Computed values

According to r2SCAN meta-GGA, the point defect Y_Ba (13-fold site) in Ba2LaRh [P4/nmm] (on 1 of 16 sublattice sites) (remark: doubtful: the cells may be in different spin or electronic states, so their differences needn't come from the stated change) has a lattice constant c of 20.01 Å and a change in volume per atom of -0.719 %.
According to r2SCAN meta-GGA, chalcopyrite AgGaS2 [I-42d] (remark: doubtful: two programs disagree under PBEsol) has a lattice constant c of 10.40 Å. In the lab, AgGaS2 (I-42d) shows a = 5.74, c = 10.27 Å (experiment).
According to r2SCAN meta-GGA, Ga substituting for Si in SrRhGeSi2 [I4mm] (1 in 10) has a lattice constant c of 10.31 Å, a mean distance from the doped site to its 4 nearest neighbours of 2.595 Å and a change in volume per atom of 0.660 %.
At the r2SCAN meta-GGA level, the point defect As_Sb (site 2 of 3) in La2Pd3AuSb4 [C222] (on 1 of 12 sublattice sites) shows a lattice constant c of 10.37 Å, a mean distance from the doped site to its 4 nearest neighbours of 2.558 Å and a change in volume per atom of -1.141 %.